Calculated properties

PuGa [R-3m]; GGA-PBEsol (remark: not the ground state); volume 18.5 Å³/atom
Ag3Al4Mg2Pd [P1]; PET-MAD-S 1.6 (machine-learned potential) (remark: doubtful); volume 17.1 Å³/atom
C3H6N10Te3 [P1], external pressure of 2 GPa; rVV10; volume 11.8 Å³/atom
CaY2ZrO6 [R3]; HSE06 hybrid DFT; volume 14.0 Å³/atom
Ca2N3PSnTi [Pm], (001)-plane biaxial strain: +2.4%; r2SCAN meta-GGA; volume 15.4 Å³/atom
Ag7Cd [Fmmm]; rMS-RPBEl; volume 17.6 Å³/atom
AlGaIn2Sb4 [Amm2], (001)-plane biaxial strain: +0.5%; MACE-MPA-0 (machine-learned potential); volume 33.0 Å³/atom
Ni2Si2TiW [P21/m], external pressure of 10 GPa; PET-OMat-S (machine-learned potential); volume 12.4 Å³/atom
CoPd [Pm-3m]; PET-OMat-S (machine-learned potential); volume 13.4 Å³/atom
Ge2La2N2PdPt [P-4m2], under uniaxial strain of -1.6% in the [110] direction; r2SCAN meta-GGA; volume 17.5 Å³/atom
C6N6Na2Pt [P-31m]; r2SCAN meta-GGA; volume 16.8 Å³/atom
AgAlMg2S4 [Aem2]; SOGGA11; volume 22.7 Å³/atom
Al2CoLu [Cmcm]; PET-OMat-S (machine-learned potential); volume 16.9 Å³/atom
Cu3Se2 [R32]; SevenNet-l3i5 (machine-learned potential); volume 17.0 Å³/atom [experimental value: Cu3Se2 (P-421m): volume 17.56 Å³/atom (diffraction)]
Al2AsB2P3 [P3m1]; DFT-LDA; volume 15.9 Å³/atom
ZnGaAlS4 [I-4], +2.4% biaxial strain in the (001) plane; GGA-PBEsol; volume 20.8 Å³/atom
CoNi12Pt3 [P4/mmm]; EAM (force field); volume 11.3 Å³/atom
CuGaIrZn [I-4m2]; PET-OMat-S (machine-learned potential); volume 13.8 Å³/atom
CuMg2Zr [P4/mmm]; r2SCAN meta-GGA; volume 18.7 Å³/atom
Hg4S2SeTe [I-42m]; MS0; volume 28.8 Å³/atom
Pt3Ta [Pm-3m], (110)-plane biaxial strain: -2%; SevenNet-0 (machine-learned potential); volume 15.8 Å³/atom [experimental value: unstrained Pt3Ta (Pmmn): volume 15.39 Å³/atom (diffraction)]
GeIr [P63/mmc]; optB88-vdW; volume 16.8 Å³/atom [experimental value: GeIr (Pnma): volume 15.37 Å³/atom (diffraction)]
Cs3RbSe2 [I-42d]; SevenNet-0+D3(BJ) (machine-learned potential); volume 47.7 Å³/atom
Li2O [Pnma]; r2SCAN meta-GGA; volume 7.6 Å³/atom [experimental value: Li2O (Fm-3m): volume 8.19 Å³/atom (diffraction)]
CoHfNbSi2 [I-4m2]; GGA-PBEsol; volume 15.3 Å³/atom
AlO3Ru [Pm-3m]; BEEF-vdW; volume 11.9 Å³/atom
CsCuZnSe2 [Cmme]; MACE-MPA-0 (machine-learned potential); volume 29.6 Å³/atom
PbSe5Zn4 [I-4m2]; GGA-PBEsol; volume 25.0 Å³/atom
O6Ru2Sr [P-31m], (11-20)-plane biaxial strain: +0.75%; PET-OMAD-S+D3(BJ) (machine-learned potential); volume 13.2 Å³/atom
C8CoEu6Fe [P-1]; r2SCAN meta-GGA; volume 16.6 Å³/atom
Cr3Mo3Si2 [R-3], external pressure of 2.5 GPa; BLYP; volume 13.6 Å³/atom
melilite-type Ba2CdGe2O7; GGA-PBEsol; volume 17.1 Å³/atom